According to r2SCAN+U, Cs4Fe5Ge7O24 (P-1, no. 2) has a bulk modulus B of 35 GPa.
According to r2SCAN+rVV10, MgBeC (P4/nmm, no. 129) has a bulk modulus B of 146 GPa.
According to DFT-r2SCAN, La4Cu2O (I4/mmm, no. 139) has a bulk modulus B of 63 GPa.
According to DFT-PBEsol, Ti3VIr2O (Fd-3m, no. 227) has a bulk modulus B of 243 GPa.
According to r2SCAN+rVV10, Ca4Pb4Mg4W3TeO24 (P1, no. 1) has a bulk modulus B of 147 GPa.
According to DFT-r2SCAN, Tb3Pd3Ga8 (Immm, no. 71) has a bulk modulus B of 103 GPa.
According to DFT-r2SCAN, rhombohedral bismuth ferrite has a bulk modulus B of 109 GPa. When BiFeO3 (R3c) is measured, the bulk modulus is 100 GPa (powder, synchrotron XRD in a diamond anvil cell at room temperature).
At the DFT-r2SCAN level, Ta7PtB8 (Pmmm, no. 47) shows a bulk modulus B of 301 GPa.